{"formula": "Ti3SnO8", "sg": "Immm", "xc": "r2SCAN+U", "computed minimum direct energy gap [eV]": 2.36}
{"formula": "TlCuHfSe3", "sg": "Pnma", "xc": "hybrid DFT (HSE06)", "computed minimum direct energy gap [eV]": 1.25, "computed SOC-corrected band gap [eV]": 1.17}
{"formula": "In3GaSb4", "sg": "P-43m", "xc": "hybrid DFT (HSE06)", "computed minimum direct energy gap [eV]": 0.31, "density [g cm⁻³]": 5.59, "formation energy ΔEcp relative to the most competing phases [meV per atom]": 12}
{"formula": "CrTaO4", "sg": "I41md", "measured": "CrTaO4 (alloy, P42/mnm): band gap 2.82 eV (UV-vis diffuse reflectance)", "xc": "hybrid DFT (HSE06)", "computed minimum direct energy gap [eV]": 4.04}
{"formula": "rhombohedral BiAlO3", "sg": "R3c", "xc": "hybrid DFT (HSE06)", "computed minimum direct energy gap [eV]": 4.08, "computed SOC-corrected band gap [eV]": 3.61}
{"formula": "AlGePo", "sg": "R-3m", "xc": "hybrid DFT (HSE06)", "computed minimum direct energy gap [eV]": 0.65, "computed SOC-corrected band gap [eV]": 0.36}
{"formula": "SnIrS", "sg": "P21/c", "xc": "hybrid DFT (HSE06)", "computed minimum direct energy gap [eV]": 1.46, "computed SOC-corrected band gap [eV]": 0.92}
{"formula": "gahnite (ZnAl2O4)", "xc": "hybrid DFT (HSE06)", "computed minimum direct energy gap [eV]": 6.05}
{"formula": "SrLaMgTaO6", "sg": "Pc", "xc": "hybrid DFT (HSE06)", "computed minimum direct energy gap [eV]": 5.83}
{"formula": "Sr4Zr3O10", "sg": "Pbca", "xc": "DFT (r2SCAN)", "computed minimum direct energy gap [eV]": 4.33}
{"formula": "Tl2MnCl4", "sg": "I4/mmm", "xc": "hybrid DFT (HSE06)", "computed minimum direct energy gap [eV]": 4.47}
{"formula": "Li2CdGeSe4", "sg": "Pmn21", "measured": "Li2CdGeSe4 (Pna21): band gap 2.5 eV (powder, diffuse reflectance)", "xc": "hybrid DFT (HSE06)", "computed minimum direct energy gap [eV]": 2.53}
{"formula": "MgAl2B28", "sg": "P1", "measured": "Mg0.5AlB14 (alloy, MgAlB14 type, orthorhombic, Imma): density 2.6 g/cm³", "xc": "hybrid DFT (HSE06)", "computed minimum direct energy gap [eV]": 1.54, "density [g cm⁻³]": 2.63, "formation energy ΔEcp relative to the most competing phases [meV per atom]": -44}
{"formula": "LaAgO2", "sg": "R-3m", "xc": "hybrid DFT (HSE06)", "computed minimum direct energy gap [eV]": 4.27}
{"formula": "Ba3B2N4", "sg": "P212121", "xc": "hybrid DFT (HSE06)", "computed minimum direct energy gap [eV]": 3.77, "computed SOC-corrected band gap [eV]": 3.58, "density [g cm⁻³]": 4.69, "formation energy ΔEcp relative to the most competing phases [meV per atom]": -122}
{"formula": "Pt4SeS3", "sg": "P-4m2", "xc": "hybrid DFT (HSE06)", "computed minimum direct energy gap [eV]": 1.56, "computed SOC-corrected band gap [eV]": 1.47}